thortveitite (Sc2Si2O7) [C2/m] by first-order quasi-harmonic phonons in HSE06 (with r2SCAN's k-mesh correction) -> quasi-harmonic atomic volume at 300 K (HSE06) 11.57 Å3/atom, absolute ratio of negative- to positive-Grüneisen mode contributions to thermal expansion at 300 K (HSE06) 24 % [expt.: volume 11.47 Å³/atom (diffraction)]
Zr3Nb2Sn3 [P6_3/mcm] by r2SCAN -> Young's modulus E 86 GPa
Be4V2O9 [P-4], temperature: 300, grain: 20 by Boltzmann equation in PET-MAD, on a structure that the potential relaxed and DFT didn't -> mean LTC in 20 nm grains at 300 K from Boltzmann transport calculations using a machine-learned force field 6.06 W/mK
CaLu3CO3 [R3m] by r2SCAN, for the best-conducting or the mean polarisation -> threshold energy for interband transitions to give ε″ = 1 (most conductive or averaged polarisation) 0.41 eV
CaNb2O4 [Pbcm] by r2SCAN -> mean atomic volume 12.6 Å3/atom [expt.: volume 12.55 Å³/atom (diffraction)]
HgCd3Se4 [P-43m], temperature: 300 by r2SCAN+rVV10 -> largest eigenvalue of κ_lat (r2SCAN, phonon BTE, T = 300 K) 1.15 W/mK, lattice contribution to the thermal conductivity at 300 K (directional average, single isotope per element, r2SCAN + BTE) 1.16 W/mK, r2SCAN+rVV10 four-phonon scattering fraction for heat-carrying modes at 300 K 46 %, phonon MFP at 50% of cumulative κL at 300 K from the Boltzmann transport equation with r2SCAN 7.7 nm, lattice thermal conductivity κa at 300 K from r2SCAN BTE calculations 1.15 W/mK, lattice contribution to the thermal conductivity along b at 300 K (Boltzmann transport, r2SCAN meta-GGA) 1.15 W/mK
CuAgAsP3 [P-1] by r2SCAN+rVV10 -> mean atomic volume 17.9 Å3/atom
GeSi3 [P-4m2] by DD-RSH-CAM with spin-orbit coupling -> calculated band gap 0.83 eV
Li3MgBiSe [R3m] by r2SCAN+rVV10 -> bulk modulus 34 GPa
LiRu7Rh4 [P3m1] by PBEsol -> calculated band gap 0.00 eV
rhombohedral LaAlO3 [R-3c], temperature: 600 by r2SCAN -> largest eigenvalue of κ_lat (r2SCAN, phonon BTE, T = 600 K) 6.09 W/mK, lattice contribution to the thermal conductivity at 600 K (directional average, single isotope per element, r2SCAN + BTE) 5.52 W/mK, relative weight of four-phonon processes in the scattering of heat-conducting phonons at 600 K (r2SCAN Boltzmann transport) 16.0 %, phonon MFP at 50% of cumulative κL at 600 K from the Boltzmann transport equation with r2SCAN 1.7 nm, lattice thermal conductivity κa at 600 K from r2SCAN BTE calculations 5.23 W/mK, lattice contribution to the thermal conductivity along b at 600 K (Boltzmann transport, r2SCAN meta-GGA) 5.23 W/mK
half-Heusler ThRhSb, temperature: 900, bands: hse06, carriers: holes, doping: 19 by strained cells' stresses (r2SCAN) -> longitudinal modulus M passed to AMSET 183 GPa
NdAlO3 perovskite [R-3c] by r2SCAN+rVV10 -> bulk modulus 212 GPa
WO3 [P6_3/m] by r2SCAN+U (remark: without LO-TO splitting) -> highest Γ-point phonon frequency 1052 cm^-1
Cr2B5 [P-3m1] by r2SCAN -> enthalpy of formation -0.28 eV per atom
ZrNb8 [I4/mmm] by r2SCAN -> magnetic moment per atom 0.00 μB/atom